- LiTiN2 in I-42d: r²SCAN mass density 2.72 g/cm^3, cohesion energy 4.72 eV atom⁻¹, N(EF) 0.50 per eV per atom
- tetragonal Mg₂Ga₅ in I4/mmm, no. 139: GGA-PBE compression modulus 52 GPa
- trigonal Tl₂Hf₃Se₄Br₆ in P3̄, no. 147: r2SCAN+rVV10 atomic volume 29.4 A^3/atom
- NbIn8S in P-3m1: r²SCAN formation enthalpy -0.18 eV atom⁻¹
- monoclinic Cl₂·H₂O in P2₁, no. 4: r2SCAN+D4 calculated direct band gap 2.76 eV
- perovskite KNiF₃ in Pm3̄m, no. 221, bands: r2scan: r²SCAN bandwidth W of the frontier d states 1.94 eV, maximum hopping amplitude t_max of the frontier d bands 0.320 eV, spread in frontier d-orbital energies εd 0.00 eV
- Ba2Cr3CoAs4 in C2/m: r²SCAN mass density 5.81 g/cm^3, decomposition energy ΔEd (compound minus competing phases) 0 meV per atom, cohesion energy 3.78 eV atom⁻¹, N(EF) 0.34 per eV per atom
- Rb2HgTe in Fm-3m: r2SCAN+rVV10 total magnetic moment per atom 0.00 μ_B/atom
- Ni5O8 in C2/m: r2SCAN+U largest site-resolved magnetic moment 1.62 μB, magnetisation μ0M 0.00 T, magnetic energy difference ΔE = E_other − EFM (lowest-energy other order) -14 meV per magnetic atom
- orthorhombic MnFe₂O₄ in Imma, no. 74: r2SCAN+U energy of the FM state above the lowest magnetic order (collinear or noncollinear) 282 meV per magnetic atom
- trigonal Sc₂Sb₃Te₃I₉ in P31m, no. 157: HSE calculated band gap 1.76 eV
- MgCo(TeO3)2 in Pmc21: r2SCAN+U mass density 4.88 g/cm^3, decomposition energy ΔEd (compound minus competing phases) 31 meV per atom
- tetragonal BeCo₄O₅ in I4̄m2, no. 119: r2SCAN+U mass density 5.04 g/cm^3, decomposition energy ΔEd (compound minus competing phases) 72 meV per atom
- tetragonal KNa₂Cu₃Te₃ in P4/nmm, no. 129: HSE calculated band gap 1.72 eV
- hexagonal RbSrYF₆ in P6̄, no. 174: HSE calculated band gap 9.23 eV
- rhombohedral Cd₂Mn₃O₈ in R3̄m, no. 166: GGA-PBEsol atomic volume 11.2 A^3/atom [observed: Cd2Mn3O8 (C2/m): volume = 11.22 Å³/atom (diffraction)]
- cubic EuGa₂ in Fd3̄m, no. 227: GGA-PBE calculated band gap 0.00 eV
- tetragonal AgAlS₂ in P4̄m2, no. 115: HSE calculated direct band gap 2.69 eV, mass density 3.87 g/cm^3 [observed: AgAlS2 (chalcopyrite, I-42d): band gap = 3.13 eV, density = 3.94 g/cm³]
- trigonal NaP₂N₃F₂ in P3, no. 143: HSE formation enthalpy -1.34 eV atom⁻¹
- orthorhombic LiCaP in Pnma, no. 62: r2SCANh calculated band gap 2.16 eV
- rhombohedral La₂Fe₂Co₁₂Cu₃ in R3m, no. 160: r²SCAN formation enthalpy -0.01 eV atom⁻¹
- orthorhombic USc₂Ti₂Pt₅ in Cmcm, no. 63: r²SCAN mass density 12.63 g/cm^3, decomposition energy ΔEd (compound minus competing phases) 29 meV per atom, cohesion energy 6.21 eV atom⁻¹, N(EF) 0.87 per eV per atom
- cuprite Cu₂O: GGA-PBE shear modulus μ 9 GPa, modulus of elasticity 25 GPa [observed: shear modulus = 10.3 GPa (single crystal, ultrasonic), Young's modulus = 30.12 GPa (cuprite)]
- tetragonal TlMnHI₂ in P4/mmm, no. 123: r2SCAN+U+rVV10 atomic volume 27.3 A^3/atom
- triclinic C₁₀H₁₀O₂S₂ in P1̄, no. 2: r2SCAN+D4 atomic volume 10.3 A^3/atom
- orthorhombic CeBe₂C₂ in Fddd, no. 70: GGA-PBE mass density 5.93 g/cm^3, decomposition energy ΔEd (compound minus competing phases) 92 meV per atom, cohesion energy 5.65 eV atom⁻¹, N(EF) 0.51 per eV per atom
- monoclinic Li₂Al₂SiTe₆ in Cc, no. 9: r2SCANh calculated direct band gap 1.62 eV, calculated energy gap including spin-orbit interaction 1.52 eV, mass density 4.15 g/cm^3, decomposition energy ΔEd (compound minus competing phases) 29 meV per atom
- BeAl2S4 in I-4: r2SCAN+rVV10 atomic volume 18.9 A^3/atom
- trigonal CsRb₂AuF₄ in P3̄m1, no. 164: r²SCAN formation enthalpy -2.34 eV atom⁻¹
- TlAgSe in Pnma: HSE calculated direct band gap 1.23 eV
- orthorhombic Pd₂CuSn in Pmmn, no. 59: r²SCAN atomic volume 15.3 A^3/atom
- hexagonal LiGdSn in P6̄2m, no. 189: r²SCAN compression modulus 51 GPa